Simulation summary

Within AM05, covellite CuS is found to have a unit cell dimension a of 3.745 Å and a lattice parameter c of 16.232 Å. As measured, it has a = 3.8 Å. Within SCAN, orthorhombic BeSiN2 is found to have a unit cell dimension a of 4.963 Å, a unit-cell edge length b of 5.733 Å and a lattice parameter c of 4.667 Å. Experimentally, it has a = 4.977, b = 5.747, c = 4.674 Å (diffraction, on the paper's own axes).